Computed values

r²SCAN gives RuIrO4 in Cmmm a maximum spin moment within an atomic sphere of 0.50 Bohr magnetons. r²SCAN gives PdAu<sub>4</sub>In in C2/m, #12 a Pd 4d PDOS at E<sub>F</sub> (states/eV/Pd atom) of 0.29, an Au 5d PDOS at E<sub>F</sub> (states/eV/Au atom) of 0.091, an In 5s PDOS at E<sub>F</sub> (states/eV/In atom) of 0.13 and an In 5p PDOS at E<sub>F</sub> (states/eV/In atom) of 0.41. r²SCAN+rVV10 predicts that C<sub>26</sub>H<sub>20</sub>Eu<sub>2</sub>N<sub>4</sub>O<sub>18</sub> in P-1, #2 has a density-of-states mass of conduction electrons of 12 mₑ, a conduction band effective density of states N<sub>c</sub> at 300 K of 1e+21 cm⁻³, a CB1–CB2 separation within the CBM spin channel of 0.03 eV, an energy separation to the opposite-spin conduction band minimum of 2.67 eV, a hole effective mass m<sub>p</sub>* of 34 mₑ and a valence-band density-of-states effective mass of 12 mₑ. r²SCAN predicts that CaY2Co in C2/m has a shear modulus of 18.5 GPa, a Young's modulus of elasticity of 47.0 GPa, a Poisson's coefficient ν of 0.27, a volumetric mass density of 3.95 g/cm^3, a bulk modulus B of 33.2 GPa and a universal anisotropic index of 0.29. HSE predicts that C<sub>23</sub>H<sub>14</sub>O<sub>3</sub> in P-1, #2 has a calculated direct band gap of 3.26 eV and a bandgap calculated with spin–orbit coupling (SOC) of 3.22 eV. r²SCAN+U gives BaCrF<sub>7</sub> in P2<sub>1</sub>/c, #14 a Cr atomic magnetic moment μ(Cr) of 1.29 Bohr magnetons. r²SCAN gives SrCoGe in Pnma, #62 a d<sub>NN</sub>(Co–Ge) of 2.35 Å and a d<sub>NN</sub>(Sr–Co) of 3.02 Å. r²SCAN shifted to the HSE06 gap gives KCuPdO<sub>2</sub> in Imma, #74 a refractive index along the a axis at 589 nm of 2.35, a real part of the refractive index for E ∥ b at 589 nm of 2.38 and a refractive index along the c axis at 589 nm of 2.26. r²SCAN predicts that ZnAuF<sub>5</sub> in P-1, #2 has a 11 component of the elastic stiffness tensor in Voigt notation of 143 GPa, a 12 component of the elastic stiffness tensor in Voigt notation of 22.1 GPa, a 13 component of the elastic stiffness tensor in Voigt notation of 33.2 GPa, a 22 component of the elastic stiffness tensor in Voigt notation of 38.2 GPa, a 23 component of the elastic stiffness tensor in Voigt notation of 28.8 GPa and a 33 component of the elastic stiffness tensor in Voigt notation of 69.1 GPa. r²SCAN predicts that Ba<sub>4</sub>Pd<sub>2</sub>Zn in Cm, #8 has a formation enthalpy of -0.39 eV/atom. r²SCAN gives GaV<sub>4</sub>N<sub>2</sub>S in P-6m2, #187 a net magnetization of 0.00 μB/atom. r²SCAN predicts that Ca<sub>4</sub>Au<sub>3</sub>Al in Pmm2, #25 has an interband ε<sub>2</sub> at 0.5 eV of 79, an interband ε<sub>2</sub> at 0.75 eV of 45, an interband ε<sub>2</sub> at 1 eV of 27, an interband ε<sub>2</sub> at 1.25 eV of 16, an interband ε<sub>2</sub> at 1.5 eV of 12 and an interband ε<sub>2</sub> at 2 eV of 7.7. r²SCAN+U+rVV10 predicts that K<sub>2</sub>MoBr<sub>6</sub> in I4/m, #87 has an average K Bader charge of 0.87 e, an average Mo Bader charge of 1.72 e and an average Br Bader charge of -0.58 e. r²SCAN+rVV10 predicts that NaAg2ZnBr6 in C2/c has a d<sub>NN</sub>(Zn–Br) of 2.38 Å, a d<sub>NN</sub>(Ag–Br) of 2.65 Å and a d<sub>NN</sub>(Na–Br) of 2.77 Å. r²SCAN+U shifted to the HSE06 gap predicts that Mn<sub>5</sub>Fe(PO<sub>4</sub>)<sub>6</sub> in P1, #1 has a refractive index n at 27° from [010] (λ = 589 nm) of 2.12, a refractive index at 7° from [001] at a wavelength of 589 nm of 2.25 and a real part of the refractive index at 589 nm with the electric field 41° off the a axis of 2.32. r²SCAN+U gives KMn<sub>6</sub>(P<sub>3</sub>O<sub>10</sub>)(P<sub>2</sub>O<sub>7</sub>)<sub>2</sub> in P2<sub>1</sub>/m, #11 an atomic volume of 11.9 A^3/atom. When KMn6(P3O10)(P2O7)2 (P21/m) is measured, the volume is 11.82 Å³/atom (diffraction). r²SCAN predicts that Ti<sub>4</sub>CSb in C2/c, #15 has a titanium 3d occupation number per atom of 2.9, an E<sub>F</sub>-referenced center of mass of the occupied Ti 3d partial DOS of -1.64 eV, a carbon 2p occupation number per atom of 3.4, an E<sub>F</sub>-referenced center of mass of the occupied C 2p partial DOS of -3.62 eV, an antimony 5s occupation number per atom of 1.6 and an E<sub>F</sub>-referenced center of mass of the occupied Sb 5s partial DOS of -10.31 eV. r²SCAN+rVV10 gives La2SiAs in Cmcm a shear modulus of 38.6 GPa, a Young's modulus of elasticity of 97.5 GPa, a Poisson's coefficient ν of 0.26, a volumetric mass density of 5.63 g/cm^3, a bulk modulus B of 67.4 GPa and a universal anisotropic index of 1.0. r²SCAN predicts that AgAu<sub>4</sub>In in Cmmm, #65 has a silver 4d occupation number per atom of 9.9, an E<sub>F</sub>-referenced center of mass of the occupied Ag 4d partial DOS of -4.66 eV, a gold 5d occupation number per atom of 9.7, an E<sub>F</sub>-referenced center of mass of the occupied Au 5d partial DOS of -4.53 eV, an indium 5s occupation number per atom of 1.3 and an E<sub>F</sub>-referenced center of mass of the occupied In 5s partial DOS of -6.31 eV. r²SCAN gives CaMgAg<sub>2</sub>Ga<sub>2</sub> in P-3m1, #164 a DOS at the Fermi level of 0.37 per eV per atom. r²SCAN+rVV10 predicts that K<sub>2</sub>MgBr<sub>6</sub> in C2/m, #12 has a reflectivity (450 nm) of 34 %, a reflectivity (550 nm) of 35 %, a reflectivity (633 nm) of 36 % and a reflectivity (650 nm) of 36 %. r²SCAN+rVV10 gives Cs<sub>2</sub>SnAs<sub>2</sub> in Ibam, #72 a centroid of the occupied As 4s PDOS (E<sub>VBM</sub> = 0) of -9.75 eV, an arsenic 4p occupation number per atom of 4.1 and a centroid of the occupied As 4p PDOS (E<sub>VBM</sub> = 0) of -1.55 eV. r²SCAN gives Ni<sub>5</sub>SnS in P4/mmm, #123 an average volume of nickel atoms by Bader partitioning of 11.4 Å^3, an average volume of tin atoms by Bader partitioning of 15.1 Å^3 and an average volume of sulfur atoms by Bader partitioning of 13.5 Å^3. r²SCAN gives EuFeOSe in P4/nmm, #129 a color coordinate L* of 59, an a* (CIELAB colour) of 5, a CIE b* of 20 and a colour coordinate C* (CIELAB) of 20.